Q: What does PBE+rVV10L give for monoclinic PdNi₃Ge₂Si₂ in Pm, No. 6?
A: The volume is 13.6 Å³ per atom.

Q: What does PBE+D3(BJ) give for W4S5Se3 in P3m1 (-3% biaxial strain in the (0001) plane, other dimensions held)?
A: The calculated smallest direct gap is 1.504 eV.

Q: What does PBE give for trigonal Ga₃Al₅As₈ in P3m1, No. 156 (-2.4% biaxial strain parallel to (11-20))?
A: The volume is 23.0 Å³ per atom.

Task: estimate the r2SCAN result for MnVP2 in P-3m1.
Answer: net moment 0.47 μB per atom

Q: What does LDA give for hexagonal WReSe₄ in P-6m2, No. 187?
A: The density of states within about 0.2 eV of the Fermi level is 0.618 states/eV per atom, the spin polarisation near the Fermi level is 4.65 % and the largest spin moment on one atom is 0.204 μB.

Q: What does vdW-DF-cx give for monoclinic Pt₂Pd₂GeSi₃ in Pm, No. 6?
A: The density of states within about 0.2 eV of the Fermi level is 0.268 states/eV per atom.

Q: What does LDA give for orthorhombic MnWCoNi in Fmmm, No. 69 ((001)-plane biaxial strain: +1.5%, cell clamped out of plane)?
A: The density of states at the Fermi level is 1.376 states/eV per atom and the mean in-plane stress, positive in tension is 10.29 GPa.

When NaReO4 (I41/a) is measured, a = 5.372, c = 11.741 Å (295 K, neutron powder diffraction) and the density is 5.24 g/cm³.
Task: estimate the PBEsol result for scheelite-type NaReO₄.
Answer: lattice constant a 5.383 Å, lattice constant c 11.55 Å, density 5.424 g/cm³, mean distance to the nearest neighbour 1.875 Å, shortest distance from O to its first shell of neighbours 1.751 Å and longest distance from O to its first shell of neighbours 1.751 Å

Q: What does PBE give for Sc2InAlN4 in Cm (remark: without LO-TO splitting)?
A: The top optical phonon is 630 cm⁻¹.

Experimentally, ZrC (Fm-3m) at ambient pressure has a volume of 12.98 Å³/atom (298 K, diffraction).
Q: What does LDA give for rock-salt ZrC (at 20 GPa)?
A: The volume is 11.6 Å³ per atom.

Experiment gives unstrained ZrO2 (phase not stated) a band gap of 5.8 eV (indirect).
Q: What does HSE06@PBE give for ferroelectric orthorhombic ZrO₂ (+3% strain along [010], no Poisson relaxation)?
A: The calculated band gap is 5.72 eV.

Q: What does PBE+D3(BJ) give for trigonal Al₂NP in P3m1, No. 156?
A: The density of states within about 0.4 eV of the Fermi level is 0.188 states/eV per atom.

Q: What does PBE+U give for hexagonal GdFe₆Sn₆ in P6/mmm, No. 191?
A: The calculated gap between filled and empty bands at the mesh's k-points, which can be wider than the band gap (0 if under 0.1 eV) is 0.00 eV.

Q: What does MACE-MPA-0 (machine-learned potential) give for trigonal BaAuInAs₂ in P3m1, No. 156 (+3% strain applied along the [0001] axis)?
A: The volume is 29.0 Å³ per atom.

Q: What does MACE-MPA-0 (machine-learned potential) give for orthorhombic TaWN₂ in Amm2, No. 38?
A: The energy of formation is -0.66 eV per atom.

Q: What does CHGNet 0.3.0 (machine-learned potential) give for hexagonal SiC in P6₃/mmc, No. 194 (at 10 GPa)?
A: The enthalpy relative to the zinc blende structure is 558.1 meV/atom.

Measurements on ZnTe (F-43m) find a volume of 28.22 Å³/atom (diffraction).
Task: estimate the PET-MAD-S 1.6+D3(BJ) (machine-learned potential) result for hexagonal ZnTe in P6₃mc, No. 186.
Answer: volume 28.0 Å³ per atom

Q: What does PBE give for cubic TiTaRuCu in F-43m, No. 216 (at 2 GPa)?
A: The volume is 15.1 Å³ per atom.

Measurements on MoSeS (P3m1) find an optical gap of 1.68 eV (film, 1 layer, photoluminescence).
Task: estimate the HSE06 result for trigonal MoSeS in P-3m1, No. 164.
Answer: calculated band gap 1.05 eV

Task: estimate the HSE03 result for cubic MnSe₂ in Pa-3, No. 205.
Answer: calculated band gap 0.00 eV

Task: estimate the PBE+U result for triclinic Cr₄Cu₃O₈ in P-1, No. 2.
Answer: lattice constant a 6.360 Å, lattice constant b 6.375 Å and lattice constant c 6.750 Å

Q: What does HSE06@PBE give for Ge2SeTe in P21/m (+3.6% shear strain between [010] and [100])?
A: The calculated smallest direct gap is 0.482 eV.

Task: estimate the r2SCAN+D3(BJ) result for a two-dimensional (2D) nanosheet of MgCdCl₄ (under an in-plane biaxial strain of +1.5%).
Answer: ionization potential 8.35 eV

Task: estimate the HSE06 result for a two-dimensional (2D) nanosheet of WMoS₂Se₂ (under an in-plane biaxial strain of +3.2%) (remark: doubtful).
Answer: electron affinity 4.15 eV